We ran r2SCAN+rVV10 on rock-salt LiCl (remark: without LO-TO splitting) and found that its top zone-centre optical mode is 208 1/cm. In the lab, LiCl (Fm-3m) shows a highest zone-centre phonon of 201 cm⁻¹ (film, far-infrared transmission).
We ran r2SCAN+D4 on Co3LuB2 in P6/mmm, no. 191 and found that its V/N is 10 Å³/atom. In the lab, it shows a volume of 10.77 Å³/atom (diffraction).
When Zn2CaP2 in P-3m1, no. 164 is calculated with AM05, the cell length a is 3.986 Å and the unit cell dimension c is 6.723 Å. In experiments on it, a = 4.038, c = 6.836 Å (trigonal P-3m1 Zintl phase, powder X-ray diffraction refinement).
When AlB2-type ScB2 in P6/mmm, no. 191 is calculated with SCAN, the C33 is 397 GPa, the C44 is 191 GPa and the C66 is 237 GPa.
When pyrite-type MnS2 is calculated with r2SCAN, the site-resolved spin magnetic moment of Mn is 4.28 μ_B. In experiments on it, the ordered moment is 5 μB (for Mn, 4.2 K).
We ran BLYP on KSb in P2_1/c, no. 14 and found that its formation enthalpy is -0.5 eV atom⁻¹. In the lab, it shows a formation enthalpy of -82.42 kJ/mol, or -0.4271 eV/atom (298.15 K, National Bureau of Standards selected value).
We ran PBE on SbSBr in Pnma, no. 62 (remark: it relaxed far from the starting structure) and found that its V/N is 31 Å³/atom. When it is measured, the volume is 26.18 Å³/atom (diffraction).
When Mg3Cd in P63/mmc is calculated with AM05, the cell length a is 6.244 Å and the unit cell dimension c is 5.049 Å. In the lab, it shows a = 6.31, c = 5.08 Å (D0_19).
When corundum-type Mg4Ta2O9 in P-3c1 is calculated with HSEsol, the static dielectric constant κ is 12. Measurements on Mg4Ta2O9 (P-3c1) find a static permittivity of 10 (ceramic, microwave frequency).
When MnIrSn in F-43m is calculated with r2SCAN, the V/N is 19 Å³/atom. Measurements on it find a volume of 19.69 Å³/atom (diffraction).
We ran vdW-DF-cx on Sm2Mn3Sb4S12 in C2/m and found that its formation enthalpy is -0.9 eV atom⁻¹.
We ran revPBE+D3 on alpha-CsCl and found that its isotropic shear modulus is 8.19 GPa, its aggregate Young's modulus is 20.5 GPa, its polycrystalline Poisson's ratio ν is 0.251, its C11 is 31.3 GPa, its C12 is 5.0 GPa and its C13 is 5.0 GPa. As measured, it has a shear modulus of 10.1 GPa (298 K, Hill average of single-crystal elastic constants, ultrasonic), a Young's modulus of 25 GPa (cubic, 293 K, polycrystal average from single-crystal data), a Poisson's ratio of 0.266 (CsCl type, 298 K, Hill average from single-crystal constants, ultrasonic pulse), a C11 of 36.4 GPa (cubic, 298 K) and a C12 of 9.2 GPa (single crystal, 293 K, ultrasonic).
We ran revPBE+D3 on Ti5Sr2Ba3O15 in C2/m, no. 12 and found that its V/N is 12 Å³/atom.
We ran optB86b-vdW on monoclinic CsH2PO4 in P2_1/m, no. 11 and found that its C33 is 40.9 GPa, its C44 is 10.3 GPa and its C66 is 10.2 GPa.
We ran HSEsol on cubic CdTe and found that its formation enthalpy is -0.5 eV atom⁻¹. Experiment gives CdTe (F-43m) a formation enthalpy of -100 kJ/mol, or -0.52 eV/atom (β).
When orthorhombic FeLuO3 in Pnma, no. 62 is calculated with PBE+D3 (remark: in its own antiferromagnetic order), the net magnetic moment μ is 0.0 μ_B/atom. Experiment gives it a saturation moment per atom of 0.0108 μB (orthoferrite, in a saturating field, weak ferromagnetic moment of canted antiferromagnet).
When B1 PbS (at the r2SCAN+rVV10 geometry) is calculated with r2SCAN+rVV10 with independent particles and r2SCAN+rVV10's gap, where absorption reaches 1 per μm, the theoretical optical (excitonic) gap is 0.81 eV. As measured, PbS (Fm-3m) has a band gap of 0.41 eV (direct).
When VPbO3Cl in Pnma, no. 62 is calculated with r2SCANh, the formation enthalpy is -2.1 eV atom⁻¹.
We ran revPBE on ottemannite Sn2S3 in Pnma (remark: it relaxed far from the starting structure) and found that its formation enthalpy is -0.4 eV atom⁻¹. In experiments on it, the formation enthalpy is -263.59 kJ/mol, or -0.54639 eV/atom (298 K).
We ran vdW-DF-cx on CoPS3 in C2/m and found that its V/N is 17 Å³/atom.
When Si-I is calculated with PBEsol, the highest Γ-point phonon frequency including LO-TO splitting is 509 1/cm. Measurements on it find a zone-centre LO phonon of 15.53 THz (degenerate LO and TO at zone centre).
When rock-salt BaS in Fm-3m is calculated with HSEsol, the C33 is 106 GPa, the C44 is 19.5 GPa and the C66 is 19.5 GPa.
We ran MS2 on In3Lu5 in P6_3/mcm, no. 193 and found that its cell length a is 8.766 Å and its unit cell dimension c is 6.243 Å.
When chalcopyrite GaLiTe2 in I-42d, no. 122 is calculated with HSEsol, the formation enthalpy is -0.7 eV atom⁻¹.
When PbAlO4B in Pnma, no. 62 is calculated with revTPSS, the C33 is 148 GPa, the C44 is 89.4 GPa and the C66 is 56.7 GPa.
When V2GeC MAX phase is calculated with vdW-DF3-opt2, the formation enthalpy is -0.5 eV atom⁻¹.
When zinc-blende ZnSe is calculated with r2SCAN+D3, the ωTO(Γ) is 210 1/cm. In the lab, ZnSe (F-43m) shows a zone-centre TO phonon of 206 cm⁻¹ (cubic).
We ran vdW-DF3-opt2 on K3B6O10Cl in R3m, no. 160 and found that its cell length a is 10.073 Å and its unit cell dimension c is 8.824 Å. In the lab, it shows a = 10.062, c = 8.836 Å (293 K, diffraction).
When W5Si3-type Cr5Si3 is calculated with AM05, the V/N is 11 Å³/atom. When Cr5Si3 (I4/mcm) is measured, the volume is 12.18 Å³/atom (diffraction).
We ran B3LYP on LBO (LiB3O5) (at the r²SCAN equilibrium geometry) and found that its theoretical smallest direct gap is 8.68 eV. Experiment gives LiB3O5 (Pna21) an optical gap of 8.0 eV (single crystal, absorption edge at 155 nm).
When cubic BaF2 in Fm-3m is calculated with rVV10, the V/N is 20 Å³/atom. Experiment gives it a volume of 19.86 Å³/atom (diffraction).
When KF in Fm-3m, no. 225 (at the r²SCAN equilibrium geometry) is calculated with r2SCAN with spin-orbit coupling, the theoretical bandgap energy is 6.9 eV. Experiment gives KF (Fm-3m) a band gap of 10.5 eV.